We ran rSCAN on LiZrCu4 (space group F-43m) (remark: doubtful: it includes the strain energy of another functional's geometry) and found that its formation energy per atom is -0.10 eV per atom.
We ran PET-OMat-S (machine-learned potential) on Hf3Sn5B4N4 (space group Cm) (remark: doubtful: it relaxed to a cell whose proportions differ from the given one's by over 8%) and found that its formation energy per atom is -0.18 eV per atom.
When HfZr5Au2N2 (space group I4/mmm) is calculated with PBEsol, the formation energy per atom is -1.07 eV per atom.
We ran HSE06 on NiCu2Al (space group R3m) (remark: doubtful: it includes the strain energy of another functional's geometry) and found that its formation energy per atom is -0.09 eV per atom.
We ran BEEF-vdW on MoRhPt (space group I4mm) (remark: doubtful: it includes the strain energy of another functional's geometry) and found that its formation energy per atom is -0.23 eV per atom.
When AgSn (space group I4/m) is calculated with r2SCAN, the formation energy per atom is 0.12 eV per atom.
When ordered In0.5Ga0.5S (space group C2/c) is calculated with PET-OMAD-S (machine-learned potential), the formation energy per atom is -0.56 eV per atom.
When BaMgBi2O5 (space group Immm) is calculated with optPBE-vdW, the formation energy per atom is -2.04 eV per atom.
We ran SevenNet-0 (machine-learned potential) on In5PAs4 (space group Imm2) and found that its formation energy per atom is -0.22 eV per atom.
We ran r²SCAN+rVV10 on ordered TiIn0.8Al0.2 (space group P4/mmm) (remark: doubtful: it includes the strain energy of another functional's geometry) and found that its formation energy per atom is -0.31 eV per atom.
We ran HSE06 on AuIn2SnBi (space group P3m1) (remark: doubtful: it includes the strain energy of another functional's geometry) and found that its formation energy per atom is -0.02 eV per atom.
When Ti10ON (space group P-1) is calculated with MACE-MPA-0 (machine-learned potential), the formation energy per atom is -0.81 eV per atom.
When TiRh2 (space group Cmmm) is calculated with HSE06 (remark: doubtful: it includes the strain energy of another functional's geometry), the formation energy per atom is -0.89 eV per atom.
We ran LDA on CsO3Cl (space group R3m) (remark: doubtful: it includes the strain energy of another functional's geometry) and found that its formation energy per atom is -1.10 eV per atom. Experimentally, it has a formation enthalpy of -412 kJ/mol (at 298 K).
We ran optB88-vdW on SnPt3S4Se4 (space group Cm) (remark: doubtful: it includes the strain energy of another functional's geometry) and found that its formation energy per atom is -0.42 eV per atom.
We ran PBEsol on ordered Zr2CuAuAl0.5Ga1.5 (space group Cmm2) and found that its formation energy per atom is -0.48 eV per atom.
We ran PBEsol on w-indium nitride (remark: doubtful: it includes the strain energy of another functional's geometry) and found that its formation energy per atom is -0.15 eV per atom. When it is measured, the formation enthalpy is -4.8 kcal/mol (298 K).
When Ga2AlNAs2 (space group P3m1) is calculated with MACE-MPA-0 (machine-learned potential), the formation energy per atom is -0.23 eV per atom.
When ordered Ga0.4Al0.5In0.1P0.4Sb0.6 (space group Cm) is calculated with PET-OMat-S (machine-learned potential), the formation energy per atom is -0.22 eV per atom.
When ZrTiV4N2 (space group Imma) is calculated with r2SCAN, the formation energy per atom is -0.97 eV per atom.
We ran r²SCAN+SOC on MgPdGa (space group P-62m) (remark: doubtful: it includes the strain energy of another functional's geometry) and found that its formation energy per atom is -0.57 eV per atom.
When ordered RhZn2Ge0.5Si0.5 (space group P-6m2) is calculated with HSE06 (remark: doubtful: it includes the strain energy of another functional's geometry), the formation energy per atom is -0.48 eV per atom.
We ran MACE-MPA-0 (machine-learned potential) on NiZn2Al6 (space group P-62m) and found that its formation energy per atom is -0.14 eV per atom.
We ran PET-OMat-S (machine-learned potential) on SrCoRuGe2 (space group I-4m2) and found that its formation energy per atom is -0.44 eV per atom.
When Cu4Zn5 (space group I4/mmm) is calculated with PBEsol, the formation energy per atom is -0.09 eV per atom.
We ran SCAN on vanadium monoselenide (space group Pnma) (remark: doubtful: it includes the strain energy of another functional's geometry) and found that its formation energy per atom is -0.65 eV per atom.
When NbWMo2C2 (space group P2_1) is calculated with r²SCAN+D3(BJ) (remark: doubtful: it includes the strain energy of another functional's geometry), the formation energy per atom is -0.28 eV per atom.
When Sn3Si4C3 (space group Cm) is calculated with PET-MAD-S 1.6 (machine-learned potential), the formation energy per atom is 0.39 eV per atom.
We ran LDA on NbVMoSi2 (space group Cmmm) (remark: doubtful: it includes the strain energy of another functional's geometry) and found that its formation energy per atom is -0.51 eV per atom.
We ran PET-OMat-S (machine-learned potential) on Co2Pt3Ni4 (space group C2/m) and found that its formation energy per atom is -0.08 eV per atom.
When Zr3Hf3Ge2P (space group P-62m) is calculated with LDA (remark: doubtful: it includes the strain energy of another functional's geometry), the formation energy per atom is -0.93 eV per atom.
We ran r2SCAN on titanium monosulfide (space group I4_1md) and found that its formation energy per atom is -1.67 eV per atom. In experiments on TiS (P63/mmc), the formation enthalpy is -269.8 kJ/mol (thermochemical tables of Kubaschewski et al.).